Calculated properties

- Pa2USb2N3 (space group P4/nmm): r²SCAN volume 19.9 Å³ per atom
- LaZn3P3 (space group P6_3/mmc): PBE volume 20.8 Å³ per atom
- K2Ge2O3 (space group I213): r²SCAN volume 18.4 Å³ per atom
- ScCr(BO3)2 (space group R-3): r²SCAN+U volume 9.3 Å³ per atom
- LiTlO (space group P3m1): r²SCAN volume 16.2 Å³ per atom
- NH4FeO2 (space group I-42d): r²SCAN volume 8.3 Å³ per atom
- SrIrSi (space group P4/nmm): r²SCAN volume 24.7 Å³ per atom
- Na2CdO2 (space group C2/c): r²SCAN volume 14.9 Å³ per atom
- CrSbF8 (space group C2/c): r²SCAN+U+rVV10 volume 16.6 Å³ per atom
- MnAuZn (space group I4mm): r²SCAN volume 15.7 Å³ per atom
- Tm3AuN (space group Pm-3m): r²SCAN volume 19.9 Å³ per atom
- calcium cyanamide (space group Cmc2_1): r²SCAN volume 11.5 Å³ per atom [experiment: CaCN2 (R-3m): volume = 14.54 Å³/atom (diffraction)]
- KAg2NbS4 (space group Pma2): r²SCAN+rVV10 volume 28.2 Å³ per atom
- NaSnC3 (space group P-3m1): r²SCAN+rVV10 volume 16.9 Å³ per atom
- vacancy-ordered double perovskite cesium hexabromopalladate(IV): r²SCAN+rVV10 volume 32.9 Å³ per atom
- MnSbF5 (space group P-1): r²SCAN+rVV10 volume 13.5 Å³ per atom
- SrNi4P2 (space group P4_2/mnm): r²SCAN volume 13.5 Å³ per atom
- ZnPt3O6 (space group Cmmm): r²SCAN+rVV10 volume 11.1 Å³ per atom
- ThZrCl8 (space group C2): r²SCAN+rVV10 volume 26.9 Å³ per atom
- VSn2 (space group Fddd): PBE volume 20.5 Å³ per atom [experiment: volume = 20.24 Å³/atom (diffraction)]
- ordered GeTe0.25Se0.75 (space group P3m1): r²SCAN+D4 volume 25.1 Å³ per atom
- Li2GeVO5 (space group P4/nmm): r²SCAN+U volume 10.6 Å³ per atom
- CuBrCl (space group P2_1): r²SCAN+rVV10 volume 22.4 Å³ per atom
- W2TcCo2Si (space group Cmcm): r²SCAN volume 12.8 Å³ per atom
- BaSbN (space group Pnma): r²SCAN+rVV10 volume 25.5 Å³ per atom
- Mn2NiAs (space group Cmcm): r²SCAN volume 14.4 Å³ per atom
- barium cobalt orthosilicate (space group R3): r²SCAN+U volume 16.3 Å³ per atom
- K3CoF6 (space group Fm-3m): PBE+U volume 16.6 Å³ per atom
- RbAuBr3 (space group C2/m): r²SCAN+rVV10 volume 32.4 Å³ per atom [experiment: volume = 33.93 Å³/atom (diffraction)]
- barium hexafluorotitanate (space group R-3m): HSE06 volume 14.6 Å³ per atom
- LiMnNiGe (space group F-43m): PBE volume 12.5 Å³ per atom
- scheelite lanthanum niobate: PBEsol volume 13.8 Å³ per atom [experiment: LaNbO4 (C2/c): volume = 13.95 Å³/atom (diffraction)]